Calculated properties

compound	space group	system	experiment	functional	result
BH4Tl	P42/nmc, No. 137	start: r²SCAN	-	G0W0@r²SCAN	lowest direct QP gap from one-shot GW starting from r2SCAN 5.99 eV; offset of the smallest direct gap above the band gap in G0W0 starting from r2SCAN 0.02 eV
NaPb2SbTe4	C2/m	-	-	r2SCAN	ε∞ 22.00
Sc2TiN3	P-3m1	-	-	PBEsol	net magnetic moment μ 0.00 μB/atom
Br3Li6N	Fm-3m, No. 225	-	volume = 17.59 Å³/atom (diffraction)	r²SCAN+rVV10	mean atomic volume 17.7 Å³ per atom
chalcopyrite AgAlTe2	-	-	volume = 29.31 Å³/atom (diffraction)	r²SCAN+rVV10	mean atomic volume 30.2 Å³ per atom
OsPSb	Pmn21, No. 31	-	-	HSE06	computed smallest direct gap 1.63 eV
BaPb2S3	Pmmn, No. 59	-	-	r²SCAN+rVV10	hole effective mass in the heaviest direction 0.63 m₀; energy separation to the next band at the valence band maximum 0.14 eV; smallest vertical gap to the next band up among states near the conduction band edge 0.00 eV; minimum splitting between the top two valence bands near the VBM 0.00 eV; energy separation between the CBM and the opposite-spin conduction band edge 0.00 eV; abs(Ev↑ − Ev↓) 0.00 eV
CaCl6Pb2	I4/mmm, No. 139	-	-	r²SCAN+rVV10	net magnetic moment μ 0.00 μB/atom